Computed values

Formula, Symmetry, Theory, Calculated E_g [eV], lab value
CuIn7Se10, #1, DFT (r2SCAN), 0.87, -
CsLu2TaO6, C2/m, r2SCANh, 5.34, -
spinel ZnCo2O4, -, hybrid DFT (HSE06), 4.01, "ZnCo2O4 (Fd-3m): optical gap 2.26 eV (film, optical transmission)"
RbCu6As2, I4/mmm, DFT (r2SCAN), 0.00, -
Cs3InSb2, #12, r2SCAN+rVV10, 1.05, -
TiAuAl, #216, hybrid DFT (HSE06), 1.06, -
AgBSe2, #122, hybrid DFT (HSE06), 2.62, -
SnO2, #61, HSE06+D3, 2.81, SnO2 (P42/mnm): band gap 3.6 eV (n-type)
Rb3CuO2F2, #51, r2SCAN+rVV10, 1.37, -
BeAl2SiN4, #121, hybrid DFT (HSE06), 4.69, -
CdZnTeS, Pca21, hybrid DFT (HSE06), 2.10, -
Zr2GeN4, #227, hybrid DFT (HSE06), 0.00, -
Cs6CdPb8, #205, hybrid DFT (HSE06), 1.37, -
CaV2O6, #12, DD-r2SCANH, 5.41, -
Be6Al4Si8C11N4, #156, r2SCAN+rVV10, 1.67, -
YTc2Si, Cmcm, r2SCAN+rVV10, 0.00, -
LaPtTaO6, #149, DFT (r2SCAN), 2.63, -
Lu3HfPt4Sn4, #215, DFT (r2SCAN), 0.00, -
MgIn2GeN4, #82, an optimally tuned hybrid with spin-orbit coupling, 2.16, -
KAgThS3, #63, hybrid DFT (HSE06), 3.35, -
YBiGaAlO6, #4, DD-RSH-CAM with spin-orbit coupling, 4.76, -
KNaSb2O6, #148, hybrid DFT (HSE06), 4.67, -
Na2BaAgCd2P3, #20, hybrid DFT (HSE06), 0.88, -
AgPa3N4S2, #160, DFT (r2SCAN), 1.63, -
Tl4Ge7S3, P-3m1, hybrid DFT (HSE06), 0.70, -
KAl3SnP4, #160, hybrid DFT (HSE06), 1.58, -
chalcopyrite MgGeSb2, -, r2SCAN+rVV10, 0.73, -
ZnGa2GeN4, #121, hybrid DFT (HSE06), 2.95, "ZnGa2GeN4 (alloy, P63mc): band gap 3.02 eV"
CrNbO4, #12, r2SCAN+U, 2.49, "CrNbO4 (alloy, P42/mnm): band gap 2.39 eV (UV-vis diffuse reflectance)"
Cs2LiTaO4, #36, r2SCANh, 5.63, -
In8SbP7, #156, r2SCAN+rVV10, 0.71, -
ZnNb4S8, #216, hybrid DFT (HSE06), 0.53, -